compound & space group & case & theory & computed band gap E$_{g}$ [eV] & observed \\
\hline
triclinic PdGaF$_{6}$ & No. 2 & - & DFT-HSE06 & 0.00 & - \\
tetragonal In$_{4}$GaP$_{4}$As & No. 119 & (100) facet, 6.2 Å thick film & DFT-HSE06 & 0.85 & - \\
hexagonal ScAl$_{2}$ & No. 194 & - & DFT-HSE06 & 0.00 & ScAl2 (C15 (Cu2Mg type), Fd-3m): band gap 0 eV (a metal, no gap) \\
hexagonal Pt$_{2}$Zn$_{4}$AlSi & No. 187 & (11$\bar{2}$0) facet, 4.2 Å thick film & DFT-r2SCAN & 0.00 & - \\
orthorhombic In$_{4}$GaP$_{3}$As$_{2}$ & No. 44 & (100) facet, 8.3 Å thick film & DFT-HSE06 & 1.89 & - \\
tetragonal MgCdSSe & No. 123 & (110) facet, 8.2 Å thick film & DFT-r2SCAN & 0.31 & - \\
orthorhombic Ti$_{4}$TaNbP$_{2}$ & No. 38 & - & DFT-PBEsol & 0.00 & - \\
monoclinic CoAg$_{3}$Cu$_{2}$ & No. 12 & (100) facet, 4.1 Å thick film & DFT-HSE06 & 0.00 & - \\
wolframite-type MgWO$_{4}$ & - & (001) facet, 9.9 Å thick film & PBE0@PBE & 5.74 & bulk MgWO4 (wolframite, P2/c): band gap 4.06 eV (direct, optical absorption) \\
hexagonal UIrSn & No. 189 & - & HSE12s & 0.00 & - \\
hexagonal Nb$_{4}$SnC$_{2}$P & No. 187 & (11$\bar{2}$0) facet, 8.1 Å thick film & DFT-HSE06 & 0.00 & - \\
orthorhombic Ga$_{2}$BAs$_{2}$Sb & No. 44 & - & DFT (LDA) & 0.66 & - \\
monoclinic Ni$_{2}$Cu$_{4}$Sn$_{7}$Sb & No. 6 & - & PBEsol+DMFT & 0.00 & - \\
monoclinic Ti$_{3}$Se$_{4}$ & No. 12 & (010) facet, 5.2 Å thick film & DFT-r2SCAN & 0.00 & bulk Ti3Se4 (C2/m): band gap 0 eV (metallic, no gap) \\
Au4Sn2Bi3 & C2/m & (001) surface, 8.1 Å film & optB88-vdW & 0.00 & - \\
CaAu2GaGe & P4/nmm & - & DFT-HSE06 & 0.00 & - \\